{"compound": "Hg3Se2Te", "space_group": "P-3m1", "method": "DFT-r2SCAN", "remark": "doubtful", "density of states within about 0.2 eV of the Fermi level [states/eV per atom]": 0.449}
{"compound": "monoclinic Cd1 Co1 Se2", "space_group": "Cm, monoclinic", "method": "MACE-MPA-0 (machine-learned potential)", "elastic Debye temperature [K]": 151.5}
{"compound": "monoclinic As2 B1 In3 P2", "space_group": "Cm, monoclinic", "method": "GFN1-xTB (tight binding)", "lowest optical phonon at the zone centre (negative if imaginary) [cm⁻¹]": -193.6}
{"compound": "S8 Sn3 Zr1", "system": "2D sheet, ε_biax = -2.4% in plane", "method": "rSCAN", "electron effective mass [m_e]": 0.34}
{"compound": "trigonal ordered Mg0.25Zn0.75S", "space_group": "P3m1, trigonal", "system": "uniaxially strained by -2.4% along [0001]", "method": "DFT-PBEsol", "lowest optical phonon at the zone centre (negative if imaginary) [cm⁻¹]": 46.04, "mean electronic relative permittivity": 5.504, "long-wavelength refractive index (mean over directions)": 2.346, "birefringence (extraordinary less ordinary index)": -0.026}
{"compound": "trigonal Co1 Cu1 Pd1", "space_group": "P3m1, trigonal", "method": "DFT (LDA)", "magnetic moment [μB/atom]": 0.64}
{"compound": "CdZnTe2", "space_group": "P3m1", "system": "+2% biaxial strain in the (0001) plane, other dimensions held", "method": "DFT-r2SCAN", "electron effective mass [m_e]": 0.10}
{"compound": "hexagonal N6 Ta1 V5", "space_group": "P-6m2, hexagonal", "method": "DFT-PBE", "density [g/cm³]": 7.894, "mean distance to the nearest neighbour [Å]": 2.093, "lattice constant a [Å]": 2.794, "lattice constant c [Å]": 16.17, "mean distance from the V site to its 6 nearest neighbours [Å]": 2.085}
{"compound": "tetragonal ordered Ge0.5Sn0.5S", "space_group": "P4mm, tetragonal", "system": "at 2 GPa", "method": "rev-vdW-DF2", "lattice constant a [Å]": 4.709, "lattice constant c [Å]": 3.948, "density [g/cm³]": 4.846, "mean distance to the nearest neighbour [Å]": 2.600, "shortest distance from S to its first shell of neighbours [Å]": 2.560, "longest distance from S to its first shell of neighbours [Å]": 2.719}
{"compound": "rhombohedral Cl3 Cs1 Zn1", "space_group": "R-3m, rhombohedral", "method": "SevenNet-0 (machine-learned potential)", "shear modulus (Hill average) [GPa]": 7.80, "Young's modulus (Hill average) [GPa]": 20.82, "elastic constant C11 [GPa]": 29.66, "elastic constant C12 [GPa]": 15.67, "elastic constant C13 [GPa]": 12.96, "elastic constant C33 [GPa]": 48.44}
{"compound": "tetragonal Cu1 Pt1", "space_group": "P4/mmm, tetragonal", "system": "[100], [001] shear strain component = +2.25%", "method": "SevenNet-l3i5 (machine-learned potential)", "energy relative to the unstrained cell [meV/atom]": 2.267, "shear stress [GPa]": 2.336}
{"compound": "Ta2WGe3", "space_group": "Cmcm", "method": "DFT-PBEsol", "formation energy [eV/atom]": 0.28}
{"compound": "orthorhombic Ba3 O8 Sr1 Zr2", "space_group": "Amm2, orthorhombic", "system": "uniaxially strained by -1.5% along [001]", "method": "DFT-PBEsol", "volume [Å³/atom]": 16.1}
{"compound": "tetragonal Be3 O4 Zn1", "space_group": "I-42m, tetragonal", "method": "DFT-PBE", "volume [Å³/atom]": 8.1}
{"compound": "orthorhombic Ca1 Ge1 O2 Sn1 Sr5", "space_group": "Amm2, orthorhombic", "method": "DFT-PBEsol", "volume [Å³/atom]": 25.1}
{"compound": "tetragonal Ca1 Ir1 Mn1 P2", "space_group": "I-4m2, tetragonal", "method": "DFT-PBE", "remark": "doubtful: it includes the strain energy of another functional's geometry", "formation energy [eV/atom]": -0.80}
{"compound": "trigonal Al1 Ga2 N3", "space_group": "P3m1, trigonal", "method": "PBE+D3(BJ)", "volume [Å³/atom]": 11.5}
{"compound": "monoclinic Al1 As3 B6 N4", "space_group": "Cm, monoclinic", "method": "DFT-PBEsol", "density [g/cm³]": 4.715, "mean distance to the nearest neighbour [Å]": 1.741, "lattice constant a [Å]": 9.176, "lattice constant b [Å]": 2.647, "lattice constant c [Å]": 10.88, "β of the conventional cell [°]": 96.87}
{"compound": "trigonal Hf1 S1 Se1", "space_group": "P3m1, trigonal", "system": "+2% biaxial strain parallel to (0001), zero out-of-plane strain", "method": "PET-OMAD-S+D3(BJ) (machine-learned potential)", "lowest optical phonon at the zone centre (negative if imaginary) [cm⁻¹]": 109.8}
{"compound": "rhombohedral Ga7 P3 Sb4", "space_group": "R3m, rhombohedral", "system": "uniaxially strained by -1% along [0001]", "method": "BLYP+D3(BJ)", "energy relative to the unstrained cell [meV/atom]": 0.881, "uniaxial stress, positive in tension [GPa]": -1.153}
{"compound": "zinc blende MgTe", "method": "DFT-HSE06", "calculated band gap [eV]": 3.10, "experiment": "band gap = 3.4 eV (zincblende, direct, low temperature)"}
{"compound": "rhombohedral Bi1 Cu1 Se2", "space_group": "R-3m, rhombohedral", "method": "DFT (LDA)", "formation energy [eV/atom]": -0.15, "experiment": "Bi1 Cu1 Se2 (phase not stated): formation enthalpy = -105.9 kJ/mol, or -0.2744 eV/atom (298 K, EMF)"}
{"compound": "monoclinic Al1 Ga1 In2 Se6", "space_group": "Cm, monoclinic", "method": "MACE-MPA-0 (machine-learned potential)", "shear modulus (Hill average) [GPa]": 7.04, "Young's modulus (Hill average) [GPa]": 18.25, "Poisson's ratio (Hill average)": 0.296, "longitudinal speed of sound in a polycrystal [km/s]": 2.327, "transverse speed of sound in a polycrystal [km/s]": 1.252, "elastic Debye temperature [K]": 134.6}
{"compound": "MoSeTe", "space_group": "R3m", "method": "PBE+D3(BJ)", "electron effective mass [m_e]": 0.49}
{"compound": "zinc blende CdTe", "space_group": "F-43m, cubic", "method": "DFT-PBEsol", "volume [Å³/atom]": 34.4, "experiment": "volume = 34.01 Å³/atom (diffraction)"}
{"compound": "trigonal Mo1 S3 Se1 W1", "space_group": "P3m1, trigonal", "method": "MACE-MPA-0+D3(BJ) (machine-learned potential)", "volume [Å³/atom]": 18.4}
{"compound": "trigonal Al1 Cu2 O4 Sc1", "space_group": "P-3m1, trigonal", "method": "WC", "electron effective mass [m_e]": 0.57}
{"compound": "trigonal S7 Se1 Sn2 V2", "space_group": "P3m1, trigonal", "system": "uniaxially strained by +2% along [11-20]", "method": "r2SCAN+D3(BJ)-ATM", "largest spin moment on one atom [μB]": 1.263}
{"compound": "monoclinic Mo1 Nb1 Si6 Ti1", "space_group": "P2, monoclinic", "system": "+2.4% (001) biaxial strain", "method": "WC", "density of states within about 0.2 eV of the Fermi level [states/eV per atom]": 0.341, "energy relative to the unstrained cell [meV/atom]": 21.01, "mean in-plane stress, positive in tension [GPa]": 9.627}
{"compound": "B2 CoFe", "method": "DFT-PBEsol", "remark": "doubtful", "density of states within about 0.2 eV of the Fermi level [states/eV per atom]": 0.685, "mean Fermi velocity [10⁵ m/s]": 3.509}
{"compound": "RbAgCl2", "space_group": "P-3m1", "method": "DFT-PBE", "hole mass (harmonic mean over directions) [m_e]": 1.655}
{"compound": "hexagonal B1 In1 N2", "space_group": "P-6m2, hexagonal", "method": "DFT-HSE06", "calculated smallest direct gap [eV]": 0.544}